{"formula": "Sb₃GaP₄", "sg": "#8", "xc": "GGA-PBEsol", "ΔHf [eV/atom]": 0.03}
{"formula": "BaCaCu₂Se₄", "sg": "#123", "xc": "MACE-MPA-0 (machine-learned potential)", "ΔHf [eV/atom]": -0.97}
{"formula": "Ag9InAuBi", "sg": "P3m1", "xc": "GGA-PBE", "ΔHf [eV/atom]": 0.00}
{"formula": "patronite vanadium tetrasulfide", "xc": "r2SCAN+D3(BJ)", "ΔHf [eV/atom]": -0.71}
{"formula": "CaBaZr₂O₆", "sg": "#123", "xc": "r²SCAN", "remark": "doubtful: it includes the strain energy of another functional's geometry", "ΔHf [eV/atom]": -3.54}
{"formula": "GeScInTe₄", "sg": "#160", "xc": "PET-MAD-S 1.6 (machine-learned potential)", "remark": "doubtful: it includes the strain energy of another functional's geometry", "ΔHf [eV/atom]": -0.64}
{"formula": "Li₂PbZrSe₄", "sg": "#25", "xc": "GGA-PBEsol", "ΔHf [eV/atom]": -1.05}
{"formula": "MgMn₄O₈", "sg": "#166", "case": "ferromagnetic order", "xc": "GGA-PBEsol", "ΔHf [eV/atom]": -1.87}
{"formula": "VGeSi", "sg": "#43", "xc": "GGA-PBEsol", "ΔHf [eV/atom]": -0.36}
{"formula": "manganese pyrophosphate", "sg": "#12", "case": "relaxed from C2", "xc": "LDA", "remark": "not the ground state", "ΔHf [eV/atom]": -2.19}
{"formula": "TiTaCo₂Al₈", "sg": "#44", "xc": "GGA-PBEsol", "ΔHf [eV/atom]": -0.23}
{"formula": "Zn2SnSiO6", "sg": "R3", "xc": "GGA-PBEsol", "ΔHf [eV/atom]": -1.91}
{"formula": "CdZnAsI", "sg": "P3m1", "xc": "r2SCAN+D3(BJ)", "remark": "doubtful: it includes the strain energy of another functional's geometry", "ΔHf [eV/atom]": -0.43}
{"formula": "Ge₃C", "sg": "#115", "xc": "LDA", "ΔHf [eV/atom]": 0.56}
{"formula": "Mo3C2", "sg": "Pnma", "xc": "LDA", "remark": "doubtful: it includes the strain energy of another functional's geometry", "ΔHf [eV/atom]": -0.09, "experiment": "Mo3C2 (phase not stated): formation enthalpy = -64 kJ/mol"}
{"formula": "SnIn₂Se₄", "sg": "#119", "xc": "PET-OMat-S (machine-learned potential)", "ΔHf [eV/atom]": -0.39}
{"formula": "MoReSe₄", "sg": "#8", "xc": "LDA", "remark": "doubtful: it includes the strain energy of another functional's geometry", "ΔHf [eV/atom]": -0.43}
{"formula": "Pb₃Ru₂O₇", "sg": "#139", "xc": "GGA-PBE", "remark": "doubtful: it includes the strain energy of another functional's geometry", "ΔHf [eV/atom]": -0.92}
{"formula": "CaGa₂", "sg": "#166", "xc": "GGA-PBEsol", "ΔHf [eV/atom]": -0.35, "experiment": "CaGa2 (P63/mmc): formation enthalpy = -116 kJ/mol (give or take 0.05, at 298 K, by liquid-gallium solution calorimetry)"}
{"formula": "Tl2BC2", "sg": "I4/mmm", "xc": "optB88-vdW", "remark": "doubtful: it includes the strain energy of another functional's geometry", "ΔHf [eV/atom]": 1.09}
{"formula": "SnGeSi14", "sg": "P-4m2", "xc": "SevenNet-l3i5 (machine-learned potential)", "ΔHf [eV/atom]": 0.05}
{"formula": "FePSe3", "sg": "C2/m", "xc": "rev-vdW-DF2", "ΔHf [eV/atom]": -0.16}
{"formula": "β-tin nitride", "xc": "GGA-PBE", "remark": "doubtful: it includes the strain energy of another functional's geometry", "ΔHf [eV/atom]": 0.35}
{"formula": "InGaSc2N4", "sg": "P-42m", "xc": "PBE+D2", "remark": "doubtful: it includes the strain energy of another functional's geometry", "ΔHf [eV/atom]": -0.95}